First-principles data

Calculations on wurtzite-derived beta-copper gallium oxide (uniaxial [001] strain of -1.6%) with mBEEF yield a calculated VBM–CBM gap of 0.29 eV. Experimentally, CuGaO2 (Pna21) has an optical gap of 1.47 eV (at an unstated temperature, by diffuse reflectance, on a powder). Calculations on tetragonal Ba<sub>2</sub>IrScO<sub>6</sub> (I4/mmm) with DFT (PBEsol) yield a calculated VBM–CBM gap of 0.00 eV. Calculations on MgZn6Te7 (R3m) with hybrid DFT (HSE06) (remark: doubtful: the k-mesh, or the interpolation on it, may be too coarse) yield a calculated VBM–CBM gap of 2.26 eV. Calculations on orthorhombic Hf<sub>2</sub>Zn<sub>3</sub>Al<sub>3</sub> (Pmmm) with DFT (PBEsol) yield a calculated VBM–CBM gap of 0.00 eV. With DFT (r2SCAN), we obtain for tetragonal CsRbIrCl<sub>4</sub>Br<sub>2</sub> (I-4m2) ((001) in-plane biaxial strain of +3.6%) a calculated VBM–CBM gap of 0.00 eV. With HSE06@PBE, we obtain for orthorhombic W<sub>3</sub>MoO<sub>12</sub> (Pmm2) a calculated VBM–CBM gap of 1.99 eV. With PBEsol0, we obtain for tetragonal germanium diselenide (P4<sub>1</sub>2<sub>1</sub>2) a calculated VBM–CBM gap of 2.69 eV. As measured, GeSe2 (amorphous) has an optical gap of 2.25 eV. Calculations on RuAg6Pd2 (Immm) (on the lattice of RuPd2Pt6) with DFT (PBEsol) yield a calculated VBM–CBM gap of 0.00 eV. Calculations on cubic MnPtNiGa (F-43m) (at 4 GPa) with DFT (PBEsol) yield a calculated VBM–CBM gap of 0.00 eV. Calculations on trigonal AsAl<sub>3</sub>N<sub>2</sub>P<sub>2</sub> (P3m1) with DFT (PBEsol) yield a calculated VBM–CBM gap of 0.00 eV. With DFT (PBEsol), we obtain for Ba3Mg2Cu2Bi4 (P-3m1) (+1% biaxial strain in the (0001) plane) a calculated VBM–CBM gap of 0.00 eV. Calculations on cubic CoNiAs (F-43m) with WC yield a calculated VBM–CBM gap of 0.00 eV. With RS-DDH, we obtain for HgZn4S3Se2 (Imm2) a calculated VBM–CBM gap of 1.89 eV. Calculations on Y3CuAg2Sn3 (P-62m) with DFT (r2SCAN) yield a calculated VBM–CBM gap of 0.00 eV. With hybrid DFT (HSE06), we obtain for tetragonal Pd<sub>2</sub>AgCu<sub>3</sub> (I4/mmm) a calculated VBM–CBM gap of 0.00 eV. Calculations on orthorhombic HgCd<sub>2</sub>SnS<sub>4</sub> (Cmmm) (lattice fixed to that of HgPb<sub>2</sub>SnS<sub>4</sub>) with hybrid DFT (HSE06) yield a calculated VBM–CBM gap of 0.00 eV. Calculations on NdHI2 (R3m) with HSE06+D3(BJ) (remark: not the ground state) yield a calculated VBM–CBM gap of 0.00 eV. Calculations on tetragonal Al<sub>4</sub>BAs<sub>5</sub> (I-4m2) with optB88-vdW yield a calculated VBM–CBM gap of 1.10 eV. Calculations on SrMg2Sb2O8 (R-3) with SCAN+rVV10 yield a calculated VBM–CBM gap of 2.52 eV. Calculations on hexagonal Cu<sub>10</sub>AlIn (P-62m) ((0001) in-plane biaxial strain of +1%) with DFT (r2SCAN) yield a calculated VBM–CBM gap of 0.00 eV. Calculations on tetragonal Zn<sub>4</sub>Ag<sub>3</sub> (I4/mmm) with DFT (PBEsol) yield a calculated VBM–CBM gap of 0.00 eV. Calculations on Ni2CuAl4 (R-3m) with DFT (PBEsol) yield a calculated VBM–CBM gap of 0.00 eV. Calculations on rhombohedral Zr<sub>3</sub>In<sub>2</sub> (R-3m) (at 2 GPa) with DFT (r2SCAN) yield a calculated VBM–CBM gap of 0.00 eV. With AM05, we obtain for hexagonal Ti<sub>4</sub>AlN<sub>3</sub> (P6<sub>3</sub>/mmc) a calculated VBM–CBM gap of 0.00 eV. In experiments on Ti4AlN3 (P63/mmc), the band gap is 0 eV (a metal, no gap). Calculations on C4H6AuF6N2P (Pa-3) (-2% uniaxial strain along [110]) with HISS+SOC (remark: doubtful: the cells may differ in a second way, such as a distortion that only some of them made, so their differences needn't come from the stated change) yield a calculated VBM–CBM gap of 6.01 eV. Calculations on A15 Mo3Si (Pm-3n) (-3% uniaxial strain along [001]) with hybrid DFT (HSE06) yield a calculated VBM–CBM gap of 0.00 eV. Experimentally, unstrained Mo3Si (Pm-3n) has a band gap of 0 eV (a metal, no gap). Calculations on LaCo2Ga2 (P4/nmm) with r²SCAN+rVV10 yield a calculated VBM–CBM gap of 0.00 eV. With optB88-vdW, we obtain for YCuSi (P4/nmm) (at 1.5 GPa) a calculated VBM–CBM gap of 0.00 eV. Calculations on MgGaSbS (R3m) (on the lattice of CdGaSbS) with DFT-LDA yield a calculated VBM–CBM gap of 0.62 eV. With hybrid DFT (HSE06), we obtain for tetragonal ZnRhSi<sub>2</sub> (P4/nmm) (uniaxial [010] strain of +3%) a calculated VBM–CBM gap of 0.00 eV. With DFT (r2SCAN), we obtain for orthorhombic Mg<sub>3</sub>RuPd<sub>2</sub>InPb<sub>2</sub> (Amm2) (lattice fixed to that of Mg<sub>3</sub>RuPd<sub>2</sub>InGe<sub>2</sub>) a calculated VBM–CBM gap of 0.00 eV. With r²SCANh, we obtain for rhombohedral H<sub>6</sub>VO<sub>3</sub>F<sub>3</sub> (R3m) (at 1.5 GPa) a calculated VBM–CBM gap of 2.75 eV.